- rhombohedral Ni8YCa2Sr in R3m: r2SCAN volume 15.4 Å³ per atom
- Ir5Ga4Sn2 in P4/mmm: r2SCAN volume 16.9 Å³ per atom
- orthorhombic InOCl in Pmmn: HSE06+D3 volume 19.0 Å³ per atom
- cubic PtBaP in P2_13: r2SCAN volume 23.6 Å³ per atom
- trigonal HfRb2F6 in P-3m1: r2SCAN volume 17.1 Å³ per atom; vs measured: volume 17.43 Å³/atom (diffraction)
- trigonal Be2KF5 in P321: r2SCAN volume 13.2 Å³ per atom
- monoclinic MoYC in C2/m: r2SCAN volume 17.2 Å³ per atom
- beta-SO3 in P21/c: r2SCAN volume 13.9 Å³ per atom; vs measured: volume 13.78 Å³/atom (diffraction)
- orthorhombic PdMgLi in Pbam, treated as non-magnetic: r2SCAN volume 15.9 Å³ per atom
- rhombohedral TlRh3B2 in R-3m: r2SCAN+rVV10 volume 13.4 Å³ per atom
- hexagonal TaSrAsS in P6_3mc: r2SCAN volume 21.0 Å³ per atom
- ScCo4B4 in I41/acd: r2SCAN volume 9.2 Å³ per atom
- rhombohedral Ce4Li2N4S3 in R-3m: r2SCAN+rVV10 volume 17.0 Å³ per atom
- monoclinic AlZnF5 in C2/c: r2SCAN volume 11.4 Å³ per atom
- BaRhGe3 in I4mm: r2SCAN volume 21.2 Å³ per atom
- rhombohedral AcKTe2 in R-3m: r2SCAN+rVV10 volume 40.8 Å³ per atom